Simulation summary

With DFT-r2SCAN, we obtain for a Sb-on-Si substitution (site 1 of 3) in CaSiO<sub>3</sub>-walstromite (1 of 6 replaced) a total magnetization of the cell of 1 Bohr magnetons and a largest atomic spin magnetic moment of 0.212 Bohr magnetons.
Calculations on tetragonal CoNi<sub>3</sub>Pt<sub>4</sub> (I4/mmm) with DFT-PBEsol yield a near-Fermi-level density of states (DOS, window half-width ≈ 0.4 eV) of 1.406 states/eV per atom, a spin polarisation near the Fermi level of -43.24 %, a largest atomic spin magnetic moment of 1.904 Bohr magnetons, a magnetocrystalline anisotropy K per atom (K > 0 for an easy axis) of 0.618 meV/atom, a magnetocrystalline anisotropy constant K (K > 0 for an easy axis) of 7.688 MJ/m³ and a M<sub>orb</sub> for the most magnetic atomic species of 0.105 Bohr magnetons.
Calculations on trigonal Ti<sub>3</sub>Re<sub>8</sub>Al (P3m1) with MACE-MPA-0 (machine-learned potential) yield a cell volume per atom of 16.3 A^3/atom.
Calculations on a Zn-on-Bi substitution in monoclinic Ba<sub>2</sub>BiNbO<sub>6</sub> (C2/m) (1 of 4 replaced) with r²SCAN+SOC yield a calculated maximum gap around the Fermi energy of 2.000 eV and a calculated HOMO-LUMO gap of 0.000 eV. Measurements on Ba2BiNbO6 (double perovskite, R-3) find a band gap of 2.8 eV (film, 300 K, UV-vis-NIR absorption).
Calculations on a neutral Ti-on-Nb antisite in Y2TiNbSi2 (P-4m2) (24-atom cell, from the pure elements) with PET-OMat-S (machine-learned potential) yield an energy of formation of -0.03 eV.
Calculations on rhombohedral LaPdCuGa(11-20) (R3m) (d<sub>slab</sub> = 6.5 Å) with DFT-r2SCAN yield a near-Fermi-level density of states (DOS, window half-width ≈ 0.2 eV) of 0.683 states/eV per atom.
Calculations on C substituting for N in Zr3InN2 (P63/mmc) (1 in 12) with DFT-HSE06 yield a substitution energy E<sub>sub</sub> of 1.35 eV.
With rSCAN, we obtain for monoclinic Sn<sub>2</sub>BiSbTe<sub>5</sub>(010) (Cm) (d<sub>slab</sub> = 6.2 Å) (remark: doubtful: it includes the strain energy of another functional's geometry) a surface energy of 0.11 J/m^2.
With HSE12, we obtain for monoclinic Cu<sub>2</sub>HfS<sub>2</sub>Se(001) (C2/m) (d<sub>slab</sub> = 13.3 Å) a calculated minimum direct band gap of 1.908 eV.
Calculations on triclinic Cu<sub>4</sub>Cd<sub>2</sub>Si<sub>2</sub>Te<sub>5</sub>S<sub>3</sub> (P1) with SevenNet-l3i5+D3(BJ) (machine-learned potential) yield a bulk modulus of 57 GPa.
Calculations on the (11-20) surface of KHBr2 (P63/mmc) (12.8 Å film) with DFT-HSE06 yield a geometric slab thickness excluding atomic radii of 10.34 angstrom and a minimum interatomic distance of 1.690 angstrom.
Calculations on the (10-10) surface of Sn2NiF6 (P-3) (5.1 Å film) with HSE03 yield a largest atomic spin magnetic moment of 1.790 Bohr magnetons.
Calculations on a Ga-on-In substitution (site 2 of 2) in tetragonal Sc<sub>12</sub>ZrIn<sub>3</sub> (P4/mmm) (1 of 6 replaced) with DFT-r2SCAN yield a near-Fermi-level density of states (DOS, window half-width ≈ 0.4 eV) of 1.324 states/eV per atom.
With PET-OMAD-S (machine-learned potential), we obtain for a neutral missing Sn atom (next to 4 Sn) in trigonal Sn<sub>3</sub>Si<sub>5</sub> (P3m1) (Sn-rich limit, 32-atom supercell) an energy of formation of -0.28 eV.
With SevenNet-0 (machine-learned potential), we obtain for Fe substituting for B in zinc-blende BP (F-43m) (1 in 27) a substitution energy E<sub>sub</sub> of 1.44 eV.
Calculations on a neutral H interstitial defect in orthorhombic InGa<sub>4</sub>N<sub>5</sub> (Imm2) (30-atom host supercell, chemical potentials taken from the elemental phases) with DFT-HSE06 (remark: doubtful: it includes the strain energy of another functional's geometry) yield an energy of formation of 2.59 eV.
Calculations on tetragonal Zr<sub>4</sub>CuAs (P4/mcc) with DFT-PBEsol yield a lowest q = 0 optical phonon frequency ν<sub>opt</sub> (minus sign if imaginary) of 110.2 cm^-1.
Calculations on rhombohedral ScGeSbSe<sub>4</sub> (R3m) with rev-vdW-DF2 yield a near-Fermi-level density of states (DOS, window half-width ≈ 0.4 eV) of 0.170 states/eV per atom.
With DFT-r2SCAN, we obtain for orthorhombic MgCdS<sub>2</sub>(010) (Pmc2<sub>1</sub>) (d<sub>slab</sub> = 14.1 Å) an EA of 3.89 eV.
With HISS, we obtain for tetragonal Ba<sub>3</sub>LaAg<sub>4</sub>(110) (P4/mmm) (d<sub>slab</sub> = 8.3 Å) a near-Fermi-level density of states (DOS, window half-width ≈ 0.2 eV) of 0.839 states/eV per atom.
Calculations on the point defect Ge_Al (site 2 of 3) in InGaAl3P5 (P1) (substitution level 1/12) with r²SCAN+D3(BJ)-ATM (remark: doubtful: it includes the strain energy of another functional's geometry) yield a substitution energy E<sub>sub</sub> of 2.34 eV.
With PBE0, we obtain for Ba2Sr3SnS6 (C2) (remark: doubtful: it includes the strain energy of another functional's geometry) a ΔE<sub>mix</sub> vs. C2/m Ba<sub>5</sub>SnS<sub>6</sub> and C2/m Sr<sub>5</sub>SnS<sub>6</sub> of 8.831 meV/atom.
Calculations on the (100) surface of SrRhSn (P4/nmm) (13.4 Å film) with DFT-r2SCAN yield a mean distance to the closest neighbouring atom of 2.777 angstrom, a geometric slab thickness excluding atomic radii of 11.99 angstrom and a minimum interatomic distance of 2.567 angstrom.
With PBEsol+DMFT, we obtain for tetragonal Fe<sub>2</sub>B a maximum long-time d-shell magnetic moment in the paramagnetic phase of 1.064 Bohr magnetons, an instantaneous d-shell moment (maximum over sites) of 2.023 Bohr magnetons and a quasiparticle mass enhancement factor m*/m<sub>b</sub> of 2.447.